Within DFT-r2SCAN, a (001)-oriented surface of tetragonal WB is found to have a work function Φ of 4.56 eV.
Within r²SCAN+rVV10, cubic Cs (Fm-3m, No. 225) (no spin) is found to have a V/N of 118.4 A^3/atom. In the lab, Cs (Im-3m) shows a volume of 110.45 Å³/atom (5 K, diffraction).
CN|Ge3|NC at +0.35% strain with 20×10¹² electrons per cm² was studied in DFT-r2SCAN, where its Stark shift of the band gap equals -25 meV.
Within DFT-r2SCAN, monoclinic Li3AgCl4 (Cm, No. 8) is found to have an enthalpy of formation of -1.66 eV per atom.
ZrO2: monoclinic ZrO2 with 1 C and 2 Si added, and 2 Zr removed, structure bc2750 was studied in DFT-r2SCAN, where its ΔE vs. initial structure equals -1.46 eV.
N2 on NaF(001) at +1% strain was studied in PySCF (PBE0-D3 in an embedded cluster), where its binding energy E_bind equals 0.0815 eV.
orthorhombic NdRhIr2B2 (Cmmm, No. 65) was studied in DFT-r2SCAN (remark: 4f moments left out), where its total magnetic moment per atom equals 0.00 μ_B/atom.
Ru(0001) at 25 °C and 100 Pa was studied in our DFT code (PBE), where its lowest energy of exchange with the subsurface layer equals 0.00 eV, its barrier for the reaction of atomic oxygen with atomic hydrogen equals 1.60 eV, its activation energy for OH + H equals 1.12 eV and its decimal logarithm of the time required for cleaning, in s equals 13.4.
Within DFT-PBE, L12 PaIr3 is found to have a ρ of 19.70 g/cm^3, an energy relative to the most stable decomposition products of -244 meV/atom, a cohesive energy of 8.08 eV per atom and a total DOS at the Fermi energy of 0.47 per eV per atom.
Within DFT-r2SCAN, a (100)-oriented surface of monoclinic Pt2AuGa (P2/m, No. 10) is found to have a work function Φ of 5.21 eV.
Within DFT-r2SCAN, tetragonal LaCo2GeSi (I4mm, No. 107) is found to have a V/N of 16.8 A^3/atom.
Within the learned potential PET-OMATPES, at its own relaxed structure and not DFT's, cubic Ti2V6N7 (Fm-3m, No. 225) is found to have a MLIP-relaxed volume of 9.28 A^3/atom, a formation energy from a machine learning potential at its own optimized geometries of -1.330 eV per atom and an energy relative to competing phases from a machine-learning potential at its own optimized geometries of 102 meV/atom.
Within VASP (PBEsol with hybrid band edges), CuGaSe2, doped with 10^17 cm⁻³ Mg, grown at 950 °C with anion share 1 and copper share 0.7 (remark: a lower limit) is found to have a log10 dopant solubility [cm^-3] of 21.50.
Within DFT-r2SCAN, the (113) surface of BaPt2As2 (P4/mmm) is found to have a work function Φ of 3.62 eV.
TiTaS4 (Cm) was studied in r²SCAN+rVV10 (remark: the magnetic order is undecided), where its maximum atomic magnetic moment μ_max equals 0.31 μ_B, its μ_0M_s equals 0.10 T, its unsigned degree of spin polarisation at EF equals 99 % and its energy by which FM order is favored over the best competing order equals 0.0 meV per magnetic atom.
the Mo Σ5(310) STGB with B–N co-segregation was studied in our DFT code (PBE), where its GB energy equals -1.10 J/m^2, its GB embrittlement potency equals -0.069 eV per solute and its GB expansion equals 0.545 Å.